Simulation summary

crystal; space group; system; experiment; theory; remark; result
Ni3Ga; Pm-3m; -; -; SevenNet-0 (machine-learned potential); -; volume 11.4 Å³ per atom
monoclinic H4FeO2Cl2; C2/m, monoclinic; +1.5% isotropic strain within the (010) plane; -; DFT-PBEsol; -; "largest spin moment on one atom 3.274 μB; energy relative to the unstrained cell 0.615 meV/atom; mean in-plane stress, positive in tension 0.562 GPa"
orthorhombic MgZn2Te3; Imm2, orthorhombic; +3% equibiaxial strain in (001), other strain components zero; -; DFT-PBEsol; doubtful; static dielectric constant 11.0
tetragonal La2ScAlO6; I4/m, tetragonal; -; -; DFT-PBE; -; hole mass (harmonic mean over directions) 0.989 m_e
monoclinic HfTa3C4; C2/m, monoclinic; +2% isotropic strain within the (100) plane; -; DFT-r2SCAN; -; "longest distance from Ta to its first shell of neighbours 2.283 Å; strain normal to the (100) plane -1.250 %"
orthorhombic TaTiN2; Imm2, orthorhombic; -; -; PW91; -; formation energy -1.54 eV per atom
tetragonal SnPbSi14; P-42m, tetragonal; -; -; DFT-PBE; -; volume 22.4 Å³ per atom
cubic HfN; Fm-3m, cubic; constrained to the InN lattice; -; DFT-PBE; without LO-TO splitting; highest zone-center phonon 387 cm⁻¹
orthorhombic NiSb2; Pnnm, orthorhombic; -0.5% isotropic strain within the (010) plane; unstrained NiSb2 (Pnnm): volume 20.95 Å³/atom (diffraction); DFT-PBE; -; volume 21.4 Å³ per atom
tetragonal Mo2Rh2Cu; I4mm, tetragonal; -; -; RPBE; -; theoretical band gap 0.00 eV
monoclinic HfTi3O8; C2/m, monoclinic; uniaxial [001] strain of -0.8%; -; HSE06+D3(BJ)-ATM; -; theoretical smallest direct gap 3.428 eV
monoclinic BaBiO3; C2/m, monoclinic; uniaxial [010] strain of -0.5%; -; PET-OMAD-S (machine-learned potential); -; "energy relative to the unstrained cell 0.165 meV/atom; uniaxial stress, positive in tension -0.640 GPa"
trigonal MoSeS; P-3m1, trigonal; +0.8% isotropic strain within the (0001) plane; -; r²SCAN+D3(BJ); -; volume 19.4 Å³ per atom
Sr2ZrRuO6; P4/mmm; -; -; WC; not the ground state; magnetic moment 0.19 μB per atom
GaAlN2; R-3m; +2% biaxial strain in the (0001) plane; -; DFT-PBEsol; -; strain normal to the (0001) plane -0.512 %
CuZnS2; Pmc21; -0.75% uniaxial strain along [100]; -; DFT-PBE; -; theoretical band gap 0.00 eV
monoclinic YInSc2Al2N6; C2, monoclinic; uniaxial [010] strain of -0.8%; -; DFT-PBE; -; "longest distance from In to its first shell of neighbours 2.372 Å; mean transverse strain 0.198 %"
CaF2-type NiSi2; -; -; volume 13.17 Å³/atom (diffraction); MS2; -; volume 13.2 Å³ per atom
rhombohedral Al2PSb; R3m, rhombohedral; -; -; PBE+D3; -; lowest optical phonon at the zone centre (negative if imaginary) 72.28 cm⁻¹
AlVC2; P3m1; -1% uniaxial strain along [0001]; -; DFT-PBEsol; -; volume 10.4 Å³ per atom
trigonal HfSTe; P3m1, trigonal; uniaxial [11-20] strain of +1%; -; PBE+D3(BJ); -; theoretical band gap 0.00 eV
hexagonal Ru4GeSi; P-6m2, hexagonal; -; -; DFT (LDA); -; theoretical band gap 0.00 eV
PtPdSe4; P21/c; at 1.5 GPa; -; rev-vdW-DF2; -; "longest distance from Se to its first shell of neighbours 2.507 Å; change in volume -7.618 %"
InSb3Te6; -; sheet; -; PET-OMAD-S (machine-learned potential); -; formation energy -0.13 eV per atom
monoclinic Sn2Si3; C2/m, monoclinic; applied [001]–[010] shear of +1.2%; -; HSE06@PBE; -; theoretical smallest direct gap 0.821 eV
L11 PtCu; -; -0.5% isotropic strain within the (0001) plane; -; DFT-r2SCAN; -; strain normal to the (0001) plane 0.435 %
AlB2-type VB2; P6/mmm, hexagonal; -; volume 7.82 Å³/atom (diffraction); vdW-DF-cx; -; volume 7.8 Å³ per atom
Zr3Mo3Bi2; R32; -; -; DFT-PBE; -; volume 19.9 Å³ per atom
orthorhombic NaLi2F3; Immm, orthorhombic; under 4.5 GPa; -; PW91; -; volume 9.5 Å³ per atom
monoclinic Ce2Pt2CdPb; Cm, monoclinic; -; -; MACE-MPA-0 (machine-learned potential); -; formation energy -0.73 eV per atom
tetragonal Pb2FeTaO6; P4/mmm, tetragonal; -1% isotropic strain within the (100) plane; unstrained Pb2FeTaO6 (alloy, R3m): ordered moment 3.08 μB (for Fe, 10 K, neutron powder diffraction); DFT-PBE; -; "density of states within about 0.2 eV of the Fermi level 0.278 states/eV per atom; spin polarisation near the Fermi level -50.23 %; largest spin moment on one atom 3.467 μB; energy relative to the unstrained cell 2.581 meV/atom; mean in-plane stress, positive in tension -2.853 GPa"
hexagonal BeLu2P2S; P-6m2, hexagonal; -; -; DFT-PBEsol; -; theoretical smallest direct gap 1.331 eV